Calculated properties

rutile WO2 (P42/mnm) by r2SCAN meta-GGA → N(E) within ~0.2 eV of EF 0.270 states/eV per atom, Voigt–Reuss–Hill shear modulus 164.7 GPa, VRH-averaged elastic modulus E 421.3 GPa, elastic stiffness coefficient c11 470.1 GPa, elastic stiffness coefficient c12 350.4 GPa, elastic stiffness coefficient c13 168.0 GPa
ordered Sn₀.₂₅Si₀.₇₅ (P3m1), constrained to the GeSi₃ lattice by DFT-LDA → N(E) within ~0.2 eV of EF 0.120 states/eV per atom
Sr₃Al₂Sn₂ (Immm), +4.5% biaxial strain in (001), no Poisson relaxation by DFT (PBEsol) → N(E) within ~0.2 eV of EF 0.333 states/eV per atom, elastic strain energy 33.21 meV atom⁻¹, avg. in-plane stress (+ = tension) 3.465 GPa
LaAgPbSb (P4/nmm), +4.5% biaxial strain in (110), no Poisson relaxation by DFT-LDA → N(E) within ~0.2 eV of EF 0.529 states/eV per atom, elastic strain energy 43.40 meV atom⁻¹, avg. in-plane stress (+ = tension) 5.375 GPa
LaMn2Si2 (I4/mmm) by WC → N(E) within ~0.2 eV of EF 0.619 states/eV per atom, spin polarization near the Fermi level -18.49 %, maximum site-projected spin moment 1.925 μ_B; vs experimental value: ordered moment = 2.4 μB (for Mn, roughly, the total moment in a canted structure, at 2 K, by neutron diffraction)
WMnO₄ (Cmmm), constrained to the CrMnO₄ lattice by DFT (PBEsol) → N(E) within ~0.2 eV of EF 0.506 states/eV per atom, spin polarization near the Fermi level -55.53 %, maximum site-projected spin moment 2.086 μ_B; vs experimental value: WMnO4 (P2/c): ordered moment = 4.6 μB (for Mn, at a low temperature, by neutron powder diffraction, on a polycrystal)
L11 PtPd by MS2 → N(E) within ~0.2 eV of EF 1.673 states/eV per atom, Fermi velocity averaged over the Fermi surface 3.672 10⁵ m/s
TiAl (R-3m) by SCAN → N(E) within ~0.2 eV of EF 1.052 states/eV per atom, Fermi velocity averaged over the Fermi surface 2.827 10⁵ m/s
W₂MoGeSi₅ (Fmm2), ε_biax = +2.4% in the (001) plane by PW91 (remark: doubtful) → N(E) within ~0.2 eV of EF 0.090 states/eV per atom
BeAl (P-6m2), at 12 GPa by LAK → N(E) within ~0.2 eV of EF 0.353 states/eV per atom, Fermi velocity averaged over the Fermi surface 12.54 10⁵ m/s
Mg (Im-3m) by DFT (PBEsol) → N(E) within ~0.2 eV of EF 0.424 states/eV per atom, energy relative to the R3̄m phase 25.23 meV atom⁻¹
Sn2GeC (P-4m2), -1% biaxial strain in the (001) plane by DFT (PBEsol) (remark: doubtful) → N(E) within ~0.2 eV of EF 0.201 states/eV per atom
Nb₂CN (P4/mmm), +1% biaxial strain in (001), no Poisson relaxation by DFT-LDA → N(E) within ~0.2 eV of EF 0.454 states/eV per atom, Fermi velocity averaged over the Fermi surface 7.737 10⁵ m/s
MoN (P6₃/mmc) by r2SCAN meta-GGA → N(E) within ~0.2 eV of EF 0.364 states/eV per atom
CsCl-type ScAl by DFT-LDA → N(E) within ~0.2 eV of EF 0.425 states/eV per atom, Fermi velocity averaged over the Fermi surface 4.429 10⁵ m/s
Ni₂RhAl₃ (P4/mmm) by DFT (PBEsol) → N(E) within ~0.2 eV of EF 0.378 states/eV per atom
ordered Ba₁.₅Sr₀.₅Bi (Immm), ε_biax = +0.75% in the (010) plane by DFT (PBE) → N(E) within ~0.2 eV of EF 0.466 states/eV per atom, elastic strain energy 0.675 meV atom⁻¹, avg. in-plane stress (+ = tension) 0.351 GPa
Pt₃SSe₅ (P3m1) by r2SCAN+rVV10 → N(E) within ~0.2 eV of EF 0.172 states/eV per atom
T-La₂CuO₄ (I4/mmm) by DFT (PBEsol) → N(E) within ~0.2 eV of EF 0.170 states/eV per atom
Pb₂HfNbO₆ (P4/mmm) by r2SCAN meta-GGA → N(E) within ~0.2 eV of EF 0.441 states/eV per atom
SiPb (I4̄m2), constrained to the SiSn lattice by DFT (PBE) → N(E) within ~0.2 eV of EF 0.422 states/eV per atom, Fermi velocity averaged over the Fermi surface 12.57 10⁵ m/s
Sr₂PtPd₃As₄ (Cm) by DFT (PBE) → N(E) within ~0.2 eV of EF 0.439 states/eV per atom
tetragonal WSi2 (I4/mmm) by DFT (PBE) → N(E) within ~0.2 eV of EF 0.089 states/eV per atom, Voigt–Reuss–Hill shear modulus 189.6 GPa, VRH-averaged elastic modulus E 441.2 GPa, energy relative to the P6222 phase -68.35 meV atom⁻¹, Voigt-Reuss-Hill Poisson ratio ν_VRH 0.164, polycrystalline longitudinal elastic wave velocity vl 6.967 km/s; vs experimental value: shear modulus = 204 GPa, Young's modulus = 468 GPa, Poisson's ratio = 0.15 (single crystal, ultrasonic pulse echo at room temperature)
YSc (P-6m2), +1.5% uniaxial strain along [0001], other dimensions held by DFT (PBE) → N(E) within ~0.2 eV of EF 1.973 states/eV per atom, Fermi velocity averaged over the Fermi surface 2.484 10⁵ m/s